First-principles data

FeSi-type OsSi (#198) by PBE (remark: without LO-TO splitting) → highest phonon wavenumber at q = 0 (without LO–TO splitting) 478 1/cm
Cd6Sn2Se7Te (Pm) by PET-OMAD-S (machine-learned potential) → incompressibility 59 GPa
L10 VIr, (001) in-plane biaxial strain of -0.75% by PET-OMat-S (machine-learned potential) → E_strained − E_unstrained 1.645 meV per atom, average in-plane stress (tensile positive) -2.488 GPa
TaWMoRu (F-43m), +2% biaxial strain in the (001) plane by AM05 → electronic density of states near the Fermi level (within about 0.2 eV) 0.787 states/eV per atom, mean Fermi velocity ⟨vF⟩ 3.769 10⁵ m/s, E_strained − E_unstrained 18.59 meV per atom, average in-plane stress (tensile positive) 9.575 GPa
orthorhombic HfWO₅ (#31), (100) in-plane biaxial strain of -1% by r2SCAN → lattice constant a 3.861 Å, length of lattice vector b 3.886 Å, lattice parameter c 13.07 Å, density 7.489 g cm⁻³, mean nearest-neighbor separation 1.884 Å, shortest Hf–neighbor distance in the first coordination shell 1.954 Å
B4N3Sb (Pmm2) by PBE+D3(BJ) → cell volume per atom 13.5 Å³ per atom
2H-SiC (P63mc), +2% biaxial strain in the (11-20) plane by PBEsol → lattice constant a 3.123 Å, lattice parameter c 5.158 Å, density 3.096 g cm⁻³, mean nearest-neighbor separation 1.900 Å, shortest Si–neighbor distance in the first coordination shell 1.900 Å, distance from Si to its farthest first-shell neighbor 1.933 Å; vs observed: unstrained SiC (2H (wurtzite), P63mc): a = 3.08, c = 5.05 Å; unstrained SiC (2H wurtzite, P63mc): density = 3.2 g/cm³ (single crystal, X-ray density, X-ray diffraction)
AuGa3 (Amm2), +4.5% shear strain between [010] and [100] by PBEsol → mean nearest-neighbor separation 2.685 Å, shortest Ga–neighbor distance in the first coordination shell 2.677 Å, distance from Ga to its farthest first-shell neighbor 3.059 Å
Heusler FeCo₂In, +2% uniaxial deformation along [111] by PET-OMat-S (machine-learned potential) → E_strained − E_unstrained 3.379 meV per atom, uniaxial stress (tension positive) 3.904 GPa
orthorhombic Ta₂VNbO₁₀ (#38), external pressure of 10 GPa by MS2 (remark: doubtful) → hole effective mass mh* harmonically averaged over directions 1.385 m0
tetragonal Na₃In₂F₅ (#139), in the Na₃Li₂F₅ lattice by PBEsol → mean nearest-neighbor separation 2.014 Å, mean distance d_avg of the 6 nearest atoms from the In site 2.403 Å
InGaSe2 (P3m1), -0.75% biaxial strain in the (0001) plane by GLLB-SC → conduction-band effective mass 0.14 m0
trigonal Ni₃Si₅Sb (#156), in the Ni₃Si₅As lattice by LDA → electronic density of states near the Fermi level (within about 0.2 eV) 0.255 states/eV per atom
Li2GaAlGe2 (F-43m) by PET-OMat-S (machine-learned potential) → polycrystalline transverse sound velocity 3.501 km s⁻¹, θD^el 436.6 K
tetragonal Ca₂MnVO₆ (#139) by PBE+U → net magnetic moment μ 0.00 μB per atom
TiNi (P4/nmm), +3% biaxial strain in the (001) plane, other dimensions held by r2SCAN (remark: doubtful: it includes the strain energy of another functional's geometry) → E_strained − E_unstrained 6.612 meV per atom
SrSc2TiO6 (Imm2) by PBEsol → εs 22.1
rock-salt HfN (#225) by RPBE → electronic density of states near the Fermi level (within about 0.2 eV) 0.312 states/eV per atom, mean Fermi velocity ⟨vF⟩ 10.74 10⁵ m/s
trigonal PtNiAl₃ (#156), -0.8% uniaxial deformation along [11̄00] by PBE → electronic density of states near the Fermi level (within about 0.2 eV) 0.216 states/eV per atom, E_strained − E_unstrained 0.548 meV per atom, uniaxial stress (tension positive) -1.472 GPa
monoclinic MgSn₅O₆ (#8), external pressure of 20 GPa by r2SCAN+D3(BJ) → distance from O to its farthest first-shell neighbor 2.155 Å, ΔV/V -21.70 %
orthorhombic AgCu₂Al₃ (#42), (001) in-plane biaxial strain of -0.8% by EAM (force field) → E_strained − E_unstrained 0.615 meV per atom, average in-plane stress (tensile positive) -0.782 GPa
trigonal Pb₂In₂Se₅ (#164), in the Pb₂Bi₂Se₅ lattice by LDA → lowest q = 0 optical phonon frequency ν_opt (minus sign if imaginary) 18.81 1/cm
monoclinic InAlB₂Sb₄ (#8), (001) in-plane biaxial strain of -3% by PET-OMAD-S (machine-learned potential) → E_strained − E_unstrained 16.01 meV per atom, average in-plane stress (tensile positive) -3.576 GPa
monoclinic TiTa₃Nb₂C₃ (#8) by PBEsol → E_f -0.63 eV atom⁻¹
Mn₂AlB₂ MAB phase (#65) by SevenNet-l3i5 (machine-learned potential) → cell volume per atom 9.1 Å³ per atom; vs observed: volume = 9.35 Å³/atom (diffraction)
Al2PAs (P-4m2), +4.5% shear strain between [100] and [001] by GFN1-xTB (tight binding) → E_strained − E_unstrained 5.891 meV per atom, shear stress component 1.952 GPa
cubic SnOSe (#198) by PBEsol (remark: doubtful) → electronic density of states near the Fermi level (within about 0.4 eV) 0.043 states/eV per atom
VWO5 (I4mm), on the lattice of ZrWO5 by PBEsol → net magnetic moment μ 0.14 μB per atom
rhombohedral HgZnSeTe (#160), (101̄0) in-plane biaxial strain of -3% by r2SCAN → cell volume per atom 28.1 Å³ per atom
monoclinic TaNb₂AsP₂ (#8), -1% uniaxial deformation along [100] by PBE → lattice constant a 11.91 Å, length of lattice vector b 3.388 Å, lattice parameter c 10.18 Å, density 8.483 g cm⁻³, mean nearest-neighbor separation 2.548 Å, shortest Ta–neighbor distance in the first coordination shell 2.545 Å
trigonal GaGe₂SbSe₅ (#156) by HSE06 → theoretical band gap Eg 0.26 eV
orthorhombic PVO₄ (#63) by PBEsol → cell volume per atom 10.6 Å³ per atom; vs observed: volume = 10.65 Å³/atom (diffraction)